compound; space group; case; method; remark; result; lab value
Be3Mn4Si3O12S; P-43n; -; vdW-DF3-opt2; -; formation energy -2.38 eV atom⁻¹; -
Ir3La; R-3m, rhombohedral; -; r2SCAN; -; formation energy -0.59 eV atom⁻¹; -
AgGaTe2; I-42d; -; PBE0; without LO-TO splitting; highest Γ-point phonon frequency 205 cm⁻¹; -
EuK2GeSe5; P2_1/c, monoclinic; -; r2SCAN+rVV10; -; magnetization M 0.78 μB per atom; -
sanmartinite (WZnO4); -; on the r2SCAN structure; r2SCANh; -; calculated smallest direct gap 4.18 eV; -
V2Ni3O8; Cmce, orthorhombic; -; revPBE; -; incompressibility 120 GPa; bulk modulus = 139 GPa (orthorhombic, kagome staircase, 298 K, third-order Birch-Murnaghan fit, hydrostatic data to 7.6 GPa, high-pressure powder XRD)
rock-salt SrS; Fm-3m; -; r2SCANh; -; ε_s 10.2; static permittivity = 9.4
EuLiPSe4; Ama2, orthorhombic; -; PBE0; -; "lattice constant a 9.825 Å; lattice parameter b 9.967 Å; c 7.589 Å"; a = 10.559, b = 10.415, c = 6.492 Å (crystal structure refinement, on the paper's own axes)
Er2Ba3P4S16; Pbcn, orthorhombic; -; LDA; -; formation energy -1.24 eV atom⁻¹; -
CuCa2O3; Immm, orthorhombic; -; vdW-DF-cx; -; incompressibility 121 GPa; -
BaZnOS; Cmcm; -; vdW-DF2; -; calculated smallest direct gap 1.98 eV; -
Ba5Nb4O15; P-3m1; -; vdW-DF-cx; -; formation energy -3.10 eV atom⁻¹; -